Calculated properties

HSE12+SOC gives HfIrCu (Cmcm, No. 63) (under biaxial strain of -0.8% in the (010) plane) an electronic DOS in a window of about ±0.2 eV centered on the Fermi energy of 0.407 states/eV per atom, an E_strained − E_unstrained of 1.572 meV/atom and a direction-averaged in-plane stress σ_ip (positive for tension) of -2.024 GPa.

r²SCAN+SOC gives α-WP2 an electronic DOS in a window of about ±0.2 eV centered on the Fermi energy of 0.265 states/eV per atom.

optB86b-vdW predicts that NbW3 (Immm, No. 71) (P = 2 GPa) has an electronic DOS in a window of about ±0.2 eV centered on the Fermi energy of 0.394 states/eV per atom and an average Fermi velocity of 7.819 10⁵ m/s.

SG4 predicts that BaPdInSi2 (I4mm, No. 107) has an electronic DOS in a window of about ±0.2 eV centered on the Fermi energy of 0.330 states/eV per atom.

DFT (PBEsol) predicts that Hf4N3 (I4/mmm, No. 139) has an electronic DOS in a window of about ±0.2 eV centered on the Fermi energy of 0.436 states/eV per atom.

HSE06 hybrid DFT predicts that CuAl2SeTe3 (P1, No. 1) has an electronic DOS in a window of about ±0.2 eV centered on the Fermi energy of 0.384 states/eV per atom.

DFT-LDA gives CuPt4 (I4/m) an electronic DOS in a window of about ±0.2 eV centered on the Fermi energy of 1.238 states/eV per atom.

DFT-LDA predicts that Pd3HgO6 (Cmmm) has an electronic DOS in a window of about ±0.2 eV centered on the Fermi energy of 0.222 states/eV per atom.

DFT (PBEsol) gives L12 Ni3Al (+1.6% biaxial strain parallel to (001), zero out-of-plane strain) an electronic DOS in a window of about ±0.2 eV centered on the Fermi energy of 0.910 states/eV per atom, an average Fermi velocity of 2.345 10⁵ m/s, a spin polarization near E_F of -41.84 %, a maximum local spin moment of 0.267 Bohr magnetons, an E_strained − E_unstrained of 7.333 meV/atom and a direction-averaged in-plane stress σ_ip (positive for tension) of 6.478 GPa. When unstrained Ni3Al (cubic Cu3Au type (L1_2), Pm-3m) is measured, the ordered moment is 0.075 μB (for Ni, magnetisation).

r²SCAN+SOC gives Fe2InB2 (Cmmm) (remark: not the ground state) an electronic DOS in a window of about ±0.2 eV centered on the Fermi energy of 0.275 states/eV per atom, a maximum local spin moment of 1.593 Bohr magnetons and a maximum absolute local orbital moment of 0.013 Bohr magnetons.

rev-vdW-DF2 predicts that GaS (P63/mmc, No. 194) (NiAs-type input structure) has an electronic DOS in a window of about ±0.2 eV centered on the Fermi energy of 0.293 states/eV per atom, an average Fermi velocity of 8.074 10⁵ m/s and an energy difference ΔE with respect to the R-3m phase of 255.7 meV/atom.

r²SCAN+SOC predicts that NiAs-type CrTe (P63/mmc) has an electronic DOS in a window of about ±0.2 eV centered on the Fermi energy of 0.366 states/eV per atom, a maximum local spin moment of 3.946 Bohr magnetons and a maximum absolute local orbital moment of 0.013 Bohr magnetons. As measured, CrTe (P63/mmc) has an ordered moment of 2.45 μB (NiAs type, for Cr).

DFT (PBEsol) gives Pd3Bi (Pmmn, No. 59) an electronic DOS in a window of about ±0.2 eV centered on the Fermi energy of 0.504 states/eV per atom.

HSE06 hybrid DFT predicts that ZnY2Sc (P4/mmm, No. 123) has an electronic DOS in a window of about ±0.2 eV centered on the Fermi energy of 1.168 states/eV per atom and an average Fermi velocity of 2.121 10⁵ m/s.

r2SCAN meta-GGA predicts that HfIr2Si2 (I4/mmm, No. 139) (keeping the HfNi2Si2 lattice) has an electronic DOS in a window of about ±0.2 eV centered on the Fermi energy of 0.256 states/eV per atom.

DFT-LDA predicts that Hf2CCd (R3m) (on the lattice of Hf2CSn) has an electronic DOS in a window of about ±0.2 eV centered on the Fermi energy of 0.592 states/eV per atom and an average Fermi velocity of 3.254 10⁵ m/s.